Simulation summary

## Al2LuLaO6 (I-42m, No. 121), under uniaxial strain of -1% in the [110] direction
r2SCAN0+D4 results
theoretical band gap: 6.42 eV

## fluorite-type Al2Cu (Fm-3m)
SevenNet-0 (machine-learned potential) results
atomic volume: 16.0 Å^3/atom
lab value: Al2Cu (I4/mcm): volume = 14.96 Å³/atom (diffraction)

## Al2ScN3 (Cm, No. 8)
GGA-PBE results
CBM effective mass: 0.34 m₀

## MnFe2NiB2 (Fmm2), +1.8% shear strain between [100] and [010]
GGA-PBEsol results
DOS within ~0.2 eV of E_F: 0.633 states/eV per atom
spin polarization near E_F: 9.51 %
maximum local spin moment: 1.931 Bohr magnetons
elastic strain energy: 1.345 meV/atom
shearing stress (τ): 2.753 GPa

## CdZnAl4O8 (F-43m)
vdW-DF-cx results
remark: doubtful
hole effective mass (harmonic mean over directions): 0.890 m₀

## nickel monosilicide (Fm-3m, No. 225)
r²SCAN results
formation energy: 0.12 eV atom⁻¹
lab value: NiSi (Pnma): formation enthalpy = -89.6 kJ/mol (298 K)

## AlCd3Ir3As (Pmm2, No. 25)
SevenNet-0 (machine-learned potential) results
remark: doubtful: it relaxed to a cell whose proportions differ from the given one's by over 8%; without LO-TO splitting
highest optical phonon frequency at Γ: 350 1/cm

## AlInO3 (R-3c, No. 167)
r²SCAN results
formation energy: -2.48 eV atom⁻¹

## SrMgO4 (I422, No. 97)
GGA-PBE results
atomic volume: 11.9 Å^3/atom

## FeSb (P63/mmc), spins alternating (0001) planes
GGA-PBEsol results
lattice parameter along the a axis: 3.929 Å
mass density: 8.950 g/cm³
nearest-neighbor distance averaged over all atoms: 2.523 Å
lab value: FeSb (NiAs type, P63/mmc): a = 4.06, c = 5.13 Å; FeSb (hexagonal, P63/mmc): density = 8.05 g/cm³ (X-ray diffraction)

## Ag2PdO2 (Immm), +2.4% biaxial strain in the (001) plane
MACE-MPA-0 (machine-learned potential) results
atomic volume: 14.6 Å^3/atom
lab value: unstrained Ag2PdO2 (Immm): volume = 13.56 Å³/atom (diffraction)

## ordered Pd2Ge0.5Sn0.5 (P-6m2, No. 187)
GGA-PBEsol results
DOS within ~0.2 eV of E_F: 0.468 states/eV per atom

## sodium bismuth titanate (C2/m, No. 12), under biaxial strain of +2% in the (100) plane, other dimensions fixed
r²SCAN results
elastic strain energy: 6.748 meV/atom
direction-averaged in-plane stress σ_ip (positive for tension): 3.706 GPa

## WMoS2Te2 (P3m1), +6.75% shear strain between [1-100] and [11-20]
rev-vdW-DF2 results
nearest-neighbor distance averaged over all atoms: 2.508 Å
shortest S–neighbor distance in the first coordination shell: 2.409 Å
maximum first-shell S–neighbour separation r_max: 2.464 Å

## ordered In0.5Al0.5P0.5Sb0.5 (Pmm2, No. 25)
MACE-MPA-0 (machine-learned potential) results
atomic volume: 27.6 Å^3/atom

## ordered IrGe0.5Si0.5 (P21/m, No. 11)
PET-OMat-S (machine-learned potential) results
remark: without LO-TO splitting
highest optical phonon frequency at Γ: 397 1/cm

## diamond-cubic germanium
GFN1-xTB (tight binding) results
atomic volume: 24.4 Å^3/atom
lab value: volume = 22.64 Å³/atom (298 K, diffraction)

## Ga4SbAs3 (P3m1)
r²SCAN results
atomic volume: 24.3 Å^3/atom

## AlNbN2 (P-3m1, No. 164), (0001) in-plane biaxial strain of -1.2%
GGA-PBE results
remark: doubtful
⟨v_F⟩: 4.446 10⁵ m/s

## BiLa2MgO6 (R-3, No. 148), P = 12 GPa
revPBE+D3(BJ) results
DOS within ~0.2 eV of E_F: 0.430 states/eV per atom

## Cd2ZnTe3 (Imm2), +1.5% uniaxial strain along [001]
PBE0 results
theoretical minimum direct band gap: 2.317 eV

## stannite copper manganese tin sulfide (I-42m, No. 121), (110) in-plane biaxial strain of +2%
MACE-MPA-0 (machine-learned potential) results
elastic strain energy: 5.330 meV/atom
direction-averaged in-plane stress σ_ip (positive for tension): 2.050 GPa

## InB7N8 (Cm, No. 8)
PET-OMAD-S+D3(BJ) (machine-learned potential) results
atomic volume: 11.3 Å^3/atom

## zinc-blende ZnSe (F-43m)
PW91 results
theoretical minimum direct band gap: 1.334 eV
lab value: band gap = 2.8 eV (cubic)